Be (P63/mmc): theory against experiment

Grüneisen parameter at 300 K
- calculated, DFT (PBEsol): 1.135
- calculated, PET-OMAD-S (machine-learned potential): 1.376
- calculated, DFT (PBE): 1.16
- calculated, DFT (r2SCAN): 1.099
- experiment: 1.16
- experiment: 1.2 (295 K, experimental ambient value of the thermodynamic parameter)

Mean speed of sound
- calculated, DFT (r2SCAN): 10.2 km/s
- experiment: 9.665 km/s (Debye average of CRC Handbook measured speeds)

Cohesive energy
- calculated, DFT (r2SCAN): 3.8 eV/atom
- calculated, r2SCAN+rVV10: 3.89 eV/atom
- experiment: 78.3 kcal/mol, or 3.4 eV per atom (standard enthalpy of atomisation)